Calculated properties

At the DFT (r2SCAN) level, HfZr₂VN₄ (#12) shows a net moment of 0.2 μB/atom.
According to PBEsol+U, Lu₂GaAlO₆ (#146) has a hole mass (harmonic mean over directions) of 2.323 m_e.
At the DFT (r2SCAN) level, ScAlN₂ (#156) (uniaxial [0001] strain of +1.5%) shows a mean transverse strain of -0.473 %.
In experiments on ZnS (P63mc), the volume is 19.81 Å³/atom (diffraction). At the DFT-PBE level, 2H-ZnS shows a volume of 20 Å³/atom.
At the DFT (r2SCAN) level, PdCuAuSn (#25) (under biaxial strain of -2.4% in the (100) plane) shows a lattice constant a of 4.645 Å, a lattice constant b of 5.846 Å, a lattice constant c of 4.736 Å, a density of 12.54 g/cm³, a mean distance to the nearest neighbour of 2.715 Å and a shortest distance from Pd to its first shell of neighbours of 2.710 Å.
According to PET-MAD-S 1.6 (machine-learned potential), Hf₄S₇Se (#160) has an elastic constant C44 of 28.02 GPa, a Poisson's ratio (Hill average) of 0.234, a longitudinal speed of sound in a polycrystal of 3.802 km/s, a transverse speed of sound in a polycrystal of 2.240 km/s and an elastic Debye temperature of 258.1 K.
According to PET-MAD-S 1.6 (machine-learned potential), cubic LaAlO₃ (under biaxial strain of +1% in the (001) plane) (remark: without LO-TO splitting) has a top optical phonon of 672 cm-1.
According to GFN1-xTB (tight binding), Ti₅SiN₈ (#216) (under biaxial strain of -2% in the (001) plane) has an energy relative to the unstrained cell of 6.725 meV/atom and a mean in-plane stress, positive in tension of -6.091 GPa.